Q: What does HSE06 give for Co2NiPt7Pd2 (I4mm)?
A: The calculated band gap is 0.00 eV.

Q: What does r²SCAN give for L12 Ni$_{3}$Sn?
A: The volume is 12.6 Å³/atom.
Measurements on it find a volume of 13.03 Å³/atom (diffraction).

Q: What does optB86b-vdW give for the cubic PdRhYZn(110) surface (No. 216) (11.4 Å film)?
A: The density of states within about 0.2 eV of the Fermi level is 0.450 states/eV per atom.

Task: estimate the WC result for neutral interstitial silicon in trigonal O$_{8}$Si$_{3}$Ti (No. 143) (36-atom cell, from the pure elements) (remark: doubtful: it includes the strain energy of another functional's geometry).
Answer: defect formation energy 3.05 eV

Task: estimate the HSE06 result for substitutional lead on the zirconium site (6-fold site) in AlC$_{2}$Zr$_{3}$ MAX phase (1 in 18).
Answer: substitution energy 8.18 eV

Q: What does LDA give for a neutral vacant gallium site (site 5 of 8) in monoclinic Ga$_{8}$S$_{2}$Se$_{3}$Te$_{3}$ (No. 8) (32-atom cell) (remark: doubtful)?
A: The net spin moment of the cell is 0.000 μB and the largest spin moment on one atom is 0.000 μB.

Q: What does GGA-PBEsol give for the neutral hydrogen interstitial in rock-salt NZr (32-atom cell)?
A: The density of states within about 0.4 eV of the Fermi level is 0.302 states/eV per atom.

Q: What does WC give for a neutral vacant magnesium site (next to 3 Se and 1 Te) in monoclinic Cd$_{4}$Mg$_{2}$Se$_{3}$Te$_{3}$ (No. 8) (36-atom cell, from the pure elements) (remark: doubtful: it includes the strain energy of another functional's geometry)?
A: The defect formation energy is 4.20 eV.

Task: estimate the HSE06 result for the monoclinic AlSb$_{2}$Ti$_{8}$(001) surface (No. 12) (12.7 Å film) (remark: doubtful: it includes the strain energy of another functional's geometry).
Answer: surface energy 1.49 J/m2

Q: What does HSE06 give for Nb8MoRh7 (I4mm) (middle pair) (remark: doubtful: it includes the strain energy of another functional's geometry)?
A: The interaction energy of the pair (negative for attraction) is -0.302 eV.

Q: What does HSE06 give for the monoclinic Cu$_{2}$Mg$_{4}$Y$_{3}$(100) surface (No. 12) (7.7 Å film) (remark: doubtful: it includes the strain energy of another functional's geometry)?
A: The surface energy is 0.94 J/m2.

Task: estimate the r²SCAN result for a neutral aluminum antisite on the magnesium site in tetragonal AlMgZr$_{2}$ (No. 123) (36-atom cell).
Answer: density of states within about 0.4 eV of the Fermi level 0.716 states/eV per atom

Q: What does GGA-PBEsol give for a neutral Ba vacancy in Ba2LaRuO6 (R-3) (30-atom cell) (remark: not the ground state)?
A: The net spin moment of the cell is 6.998 μB and the largest spin moment on one atom is 1.452 μB.

Task: estimate the MACE-MPA-0 (machine-learned potential) result for orthorhombic Co$_{3}$GeNiSi (No. 31).
Answer: energy of formation -0.33 eV/atom

Q: What does GW (G0W0@r2SCAN) give for monoclinic Sb$_{2}$Se$_{5}$ (No. 12)?
A: The calculated band gap is 1.33 eV.

Task: estimate the HSE03 result for the rhombohedral CHf$_{2}$Se(11-20) surface (No. 160) (5.1 Å film) (remark: doubtful: it includes the strain energy of another functional's geometry).
Answer: surface energy 2.13 J/m2